| crystal | symmetry | case | measured | theory | remark | result |
|---|---|---|---|---|---|---|
| rock salt BaSe | No. 225 | geometry from r2SCAN plus rVV10 nonlocal correlation | smallest direct gap = 3.66 eV (NaCl type, single crystal, 2 K, direct gap at X point) | G0W0@r2SCAN, plus r2SCAN's shift by spin-orbit coupling | - | calculated least direct gap 3.65 eV |
| Cu3SbSe4 | I-42m | - | volume = 22.59 Å³/atom (diffraction) | r2SCAN+rVV10 | - | volume 22 Å³/atom |
| EuCd2P2 | P-3m1 | - | band gap = 1.23 eV (4 K, infrared transmission edge) | r2SCAN0 | - | calculated band gap 1.9 eV |
| auricupride (AuCu3) | - | - | a = 3.745 Å | DFT-LDA | - | lattice constant a 3.671 Å |
| CaIrO3 | Cmcm | - | volume = 11.34 Å³/atom (298 K, diffraction) | PBE+D3 | - | volume 11 Å³/atom |
| hcp Dy | P63/mmc | - | ordered moment = 9.5 μB (hexagonal, for Dy, neutron diffraction) | LAK | 4f moments left out | spin moment of Dy 0.39 μB |
| CuF | F-43m | - | - | r2SCAN meta-GGA | - | lattice constant a 4.779 Å |
| Be4B (beryllium boride) | No. 129 | - | volume = 8.00 Å³/atom (diffraction) | rVV10 | - | volume 8 Å³/atom |
| bcc Na | - | - | C44 = 4.31 GPa (single crystal, 300 K) | r2SCAN+rVV10 | - | elastic constant C33 9.0 GPa; elastic constant C44 6.5 GPa; elastic constant C66 6.5 GPa |
| calcite-type CCoO3 | - | - | volume = 9.39 Å³/atom (diffraction) | r2SCAN+rVV10 | - | volume 9 Å³/atom |
| Heusler HfRu2Sn | - | - | - | RPBE | - | formation energy -0.6 eV/atom |
| Na2In2GeSe6 | Cc | - | band gap = 2.47 eV (monoclinic) | r2SCAN meta-GGA | - | calculated least direct gap 1.90 eV |
| gamma-N4Sn3 | - | - | shear modulus = 64 GPa (γ, spinel, nanoindentation) | rev-vdW-DF2 | - | isotropic shear modulus 95.3 GPa; isotropic Young's modulus 240 GPa; isotropic Poisson's ratio 0.258; elastic constant C11 249 GPa; elastic constant C12 123 GPa; elastic constant C13 123 GPa |
| antifluorite BBe2 | No. 225 | - | volume = 8.49 Å³/atom (diffraction) | HSE06 hybrid DFT | - | volume 8 Å³/atom |
| orthorhombic perovskite AgNbO3 | No. 57 | - | a = 5.547, b = 5.604, c = 15.642 Å (polycrystal, 295 K, on the paper's own axes) | vdW-DF2 | - | lattice constant a 5.753 Å; lattice constant b 5.819 Å; lattice constant c 15.937 Å |
| AsNb2Rb3Se11 | No. 9 | - | - | B3LYP | - | calculated band gap 2.4 eV |
| CdCl2-type I2Ni | - | - | a = 3.927 Å (CdCl2 type) | vdW-DF-cx | - | lattice constant a 3.891 Å; lattice constant c 18.748 Å |
| ordered Ba0.6Sr0.4TiO3 | No. 12 | - | - | revPBE | - | lattice constant a 17.014 Å; lattice constant b 5.676 Å; lattice constant c 6.952 Å; cell angle β 105.80 degrees |
| Ru2MnGe (ruthenium manganese germanide) | No. 225 | - | - | rVV10 | - | volume 14 Å³/atom |
| CaCuP2O7 | P21/c | - | - | HSE06 hybrid DFT | - | formation energy -2.3 eV/atom |
| Nb-Rh compound NbRh3 | No. 221 | - | - | RPBE | - | formation energy -0.5 eV/atom |
| monoclinic HfO2 | P21/c | - | a = 5.117, b = 5.175, c = 5.291 Å (on the paper's own axes) | r2SCAN+D4 | - | lattice constant a 5.102 Å; lattice constant b 5.178 Å; lattice constant c 5.279 Å; cell angle β 99.40 degrees |
| NaBa2Cu3S5 (sodium barium copper sulfide) | No. 12 | - | - | revTPSS | - | formation energy -1.0 eV/atom |
| InVO4 | Cmcm | - | - | DFT (PBEsol) | - | elastic constant C33 142 GPa; elastic constant C44 44.5 GPa; elastic constant C66 34.3 GPa |